r²SCAN predicts that O6RhSnSr2 [P21/c, #14] has a V_zz(Sn) of -3.58 ×10²¹ V/m² and an EFG asymmetry parameter η at the Sn site of 0.36. r²SCAN gives Na6O9S2 [Fm-3m, #225] a V_zz(Na) of -1.03 ×10²¹ V/m², an EFG asymmetry parameter η at the Na site of 0.00, an abs(C_Q) for Na of 2.58 MHz, a frequency of the uppermost Na NQR line of 1.29 MHz and a V_zz(S) of 0.00 ×10²¹ V/m². r²SCAN predicts that HfPdAg [P4/nmm] has a V_zz(Hf) of 5.98 ×10²¹ V/m², an EFG asymmetry parameter η at the Hf site of 0.00, an abs(C_Q) for Hf of 487 MHz, a frequency of the uppermost Hf NQR line of 104 MHz, a V_zz(Pd) of -6.97 ×10²¹ V/m² and an EFG asymmetry parameter η at the Pd site of 0.00. r²SCAN gives GaMg3Ni4 [I4/mmm, #139] a V_zz(Ni) of 0.21 ×10²¹ V/m², an EFG asymmetry parameter η at the Ni site of 0.12, an abs(C_Q) for Ni of 0.836 MHz, a frequency of the uppermost Ni NQR line of 0.419 MHz, a V_zz(Ga) of 0.68 ×10²¹ V/m² and an EFG asymmetry parameter η at the Ga site of 0.00. r2SCAN+rVV10 gives Cl8NpRbTl2 [P2/m, #10] a V_zz(Rb) of 1.91 ×10²¹ V/m², an EFG asymmetry parameter η at the Rb site of 0.62, an abs(C_Q) for Rb of 6.17 MHz, a frequency of the uppermost Rb NQR line of 3.28 MHz, a V_zz(Tl) of -12.3 ×10²¹ V/m² and an EFG asymmetry parameter η at the Tl site of 0.78. r²SCAN predicts that Ca3CuO6Rh [C2/c, #15] has a V_zz(Cu) of -6.42 ×10²¹ V/m², an EFG asymmetry parameter η at the Cu site of 0.22, an abs(C_Q) for Cu of 34.1 MHz, a frequency of the uppermost Cu NQR line of 17.2 MHz, a V_zz(Rh) of -13.3 ×10²¹ V/m² and an EFG asymmetry parameter η at the Rh site of 0.40. r²SCAN predicts that PTa2Zr [Cmcm, #63] has a V_zz(Zr) of 4.98 ×10²¹ V/m², an EFG asymmetry parameter η at the Zr site of 0.99, an abs(C_Q) for Zr of 21.2 MHz, a frequency of the uppermost Zr NQR line of 5.62 MHz, a V_zz(Ta) of -14.6 ×10²¹ V/m² and an EFG asymmetry parameter η at the Ta site of 0.84. r²SCAN predicts that CrPd9Te2 [P4/mmm, #123] has a V_zz(Cr) of -0.64 ×10²¹ V/m², an EFG asymmetry parameter η at the Cr site of 0.00, an abs(C_Q) for Cr of 2.32 MHz, a frequency of the uppermost Cr NQR line of 1.16 MHz, a V_zz(Te) of 4.12 ×10²¹ V/m² and an EFG asymmetry parameter η at the Te site of 0.00. r2SCAN+rVV10 predicts that Sb2Se6TiTl2 [C2/m, #12] has a V_zz(Sb) of -0.94 ×10²¹ V/m², an EFG asymmetry parameter η at the Sb site of 0.67, an abs(C_Q) for Sb of 12.4 MHz and a frequency of the uppermost Sb NQR line of 3.46 MHz. r2SCAN+rVV10 gives C12H19CuN5O2S [P-1] a V_zz(Cu) of -4.70 ×10²¹ V/m², an EFG asymmetry parameter η at the Cu site of 0.25, an abs(C_Q) for Cu of 25.0 MHz, a frequency of the uppermost Cu NQR line of 12.6 MHz, a V_zz(S) of 20.8 ×10²¹ V/m² and an EFG asymmetry parameter η at the S site of 0.41. r²SCAN gives CuFe2Ga [P4/mmm, #123] a V_zz(Fe) of 4.05 ×10²¹ V/m², an EFG asymmetry parameter η at the Fe site of 0.92, a V_zz(Cu) of -4.88 ×10²¹ V/m², an EFG asymmetry parameter η at the Cu site of 0.00, an abs(C_Q) for Cu of 26.0 MHz and a frequency of the uppermost Cu NQR line of 13.0 MHz. r²SCAN predicts that potassium niobate [P4mm, #99] has a V_zz(K) of 0.021 ×10²¹ V/m², an EFG asymmetry parameter η at the K site of 0.00, an abs(C_Q) for K of 0.031 MHz, a frequency of the uppermost K NQR line of 0.015 MHz, a V_zz(Nb) of 5.73 ×10²¹ V/m² and an EFG asymmetry parameter η at the Nb site of 0.00. As measured, KNbO3 (Amm2) has a field gradient asymmetry of 0.8 (for Nb). r²SCAN gives CoNi [P-6m2, #187] a V_zz(Co) of 2.44 ×10²¹ V/m², an EFG asymmetry parameter η at the Co site of 0.00, an abs(C_Q) for Co of 24.7 MHz, a frequency of the uppermost Co NQR line of 5.30 MHz, a V_zz(Ni) of 0.81 ×10²¹ V/m² and an EFG asymmetry parameter η at the Ni site of 0.00. r²SCAN predicts that Fe8SnZr3 [R3m, #160] has a V_zz(Sn) of -1.60 ×10²¹ V/m² and an EFG asymmetry parameter η at the Sn site of 0.00. r²SCAN gives RhSbTe [P213, #198] a V_zz(Te) of 10.8 ×10²¹ V/m² and an EFG asymmetry parameter η at the Te site of 0.00. r2SCAN+U predicts that CrF6Pd [P-1, #2] has a V_zz(Cr) of -4.71 ×10²¹ V/m², an EFG asymmetry parameter η at the Cr site of 0.12, an abs(C_Q) for Cr of 17.1 MHz and a frequency of the uppermost Cr NQR line of 8.57 MHz.